Calculated properties

According to HSE06 with spin-orbit coupling, TlSe-type TlS has a HSE06 spin splitting at the conduction band minimum of 0.000 meV, a HSE06+SOC band gap of 1.04 eV, a VBM spin splitting (HSE06) of 0.000 meV, a linear spin-splitting coefficient at the valence band maximum (HSE06) of 0.00 eV Å, a coefficient of the k-linear term in the conduction-band-edge spin splitting calculated with HSE06 of 0.00 eV Å and an E$_{g}$^dir − E$_{g}$ (HSE06+SOC) of 0.21 eV. Measurements on it find a band gap of 0.96 eV (single crystal, thermal gap from intrinsic conductivity normal to the cleavage plane).
According to HSE06 with spin-orbit coupling, ordered Sr$_{1.5}$Ca$_{0.5}$NCl (Cm) has a HSE06 spin splitting at the conduction band minimum of 0.000 meV, a HSE06+SOC band gap of 2.97 eV, a VBM spin splitting (HSE06) of 3 meV, a linear spin-splitting coefficient at the valence band maximum (HSE06) of 0.03 eV Å, a coefficient of the k-linear term in the conduction-band-edge spin splitting calculated with HSE06 of 0.00 eV Å and an E$_{g}$^dir − E$_{g}$ (HSE06+SOC) of 0.01 eV.
At the HSE06 with spin-orbit coupling level, Ga$_{4}$CdSb$_{4}$Se (Imm2) shows a HSE06 spin splitting at the conduction band minimum of 10 meV, a coefficient of the k-linear term in the conduction-band-edge spin splitting calculated with HSE06 of 1.14 eV Å, a Rashba-like share of the spin pattern at the bottom of the conduction band (HSE06 hybrid functional) of 87 %, a fraction of the CBM spin texture along a single axis (HSE06) of 83 %, an overall single-axis fraction of the CBM spin texture (HSE06) of 83 % and a valley splitting at the valence band maximum (HSE06) of 0.000 meV.
At the HSE06 with spin-orbit coupling level, GaC$_{3}$NH$_{12}$ (R3m) shows a HSE06 spin splitting at the conduction band minimum of 0.000 meV, a HSE06+SOC band gap of 6.86 eV, a HSE06 share of the spin texture along one axis near the VBM of 76 %, a VBM spin splitting (HSE06) of 0.000 meV, a linear spin-splitting coefficient at the valence band maximum (HSE06) of 0.0563 eV Å and a coefficient of the k-linear term in the conduction-band-edge spin splitting calculated with HSE06 of 0.01 eV Å.
According to HSE06 with spin-orbit coupling, LiGe2N3 (Cmc21) has a HSE06 spin splitting at the conduction band minimum of 0.000 meV, a HSE06+SOC band gap of 4.16 eV, a HSE06 share of the spin texture along one axis near the VBM of 94 %, a VBM spin splitting (HSE06) of 3 meV, a linear spin-splitting coefficient at the valence band maximum (HSE06) of 0.06 eV Å and a coefficient of the k-linear term in the conduction-band-edge spin splitting calculated with HSE06 of 0.01 eV Å. In the lab, LiGe2N3 (Cmc21) shows a band gap of 3.9 eV (powder, diffuse reflectance).
At the HSE06 with spin-orbit coupling level, CaIr2P2 (P3221) shows a HSE06 spin splitting at the conduction band minimum of 203 meV, a HSE06+SOC band gap of 0.59 eV, a VBM spin splitting (HSE06) of 126 meV, an E$_{g}$^dir − E$_{g}$ (HSE06+SOC) of 0.02 eV and a valley splitting at the valence band maximum (HSE06) of 126 meV.
According to HSE06 with spin-orbit coupling, SnZrSe$_{4}$ (P-3m1) has a HSE06 spin splitting at the conduction band minimum of 0.000 meV, a HSE06+SOC band gap of 0.75 eV, a VBM spin splitting (HSE06) of 0.000 meV, a linear spin-splitting coefficient at the valence band maximum (HSE06) of 0.00 eV Å, a coefficient of the k-linear term in the conduction-band-edge spin splitting calculated with HSE06 of 0.00 eV Å and an E$_{g}$^dir − E$_{g}$ (HSE06+SOC) of 0.79 eV.
At the HSE06 with spin-orbit coupling level, SrCl$_{2}$·6H$_{2}$O (P321) shows a HSE06 spin splitting at the conduction band minimum of 0.000 meV, a HSE06+SOC band gap of 6.51 eV, a VBM spin splitting (HSE06) of 0.000 meV, a linear spin-splitting coefficient at the valence band maximum (HSE06) of 0.01 eV Å, a coefficient of the k-linear term in the conduction-band-edge spin splitting calculated with HSE06 of 0.00 eV Å and an E$_{g}$^dir − E$_{g}$ (HSE06+SOC) of 0.00 eV.
According to HSE06 with spin-orbit coupling, H$_{6}$O$_{2}$TiF$_{6}$ (P321) has a HSE06 spin splitting at the conduction band minimum of 9 meV, a HSE06+SOC band gap of 7.08 eV, a VBM spin splitting (HSE06) of 0.000 meV, a linear spin-splitting coefficient at the valence band maximum (HSE06) of 0.03 eV Å, a coefficient of the k-linear term in the conduction-band-edge spin splitting calculated with HSE06 of 0.04 eV Å and an E$_{g}$^dir − E$_{g}$ (HSE06+SOC) of 0.02 eV.
At the HSE06 with spin-orbit coupling level, Ca$_{4}$SbAsO (I4mm) shows a HSE06 spin splitting at the conduction band minimum of 0.000 meV, a HSE06+SOC band gap of 1.63 eV, a VBM spin splitting (HSE06) of 0.000 meV, a split-off energy Δ$_{0}$ at the valence-band maximum in HSE06 of 0.443 eV, a linear spin-splitting coefficient at the valence band maximum (HSE06) of 0.00 eV Å and a coefficient of the k-linear term in the conduction-band-edge spin splitting calculated with HSE06 of 0.00 eV Å.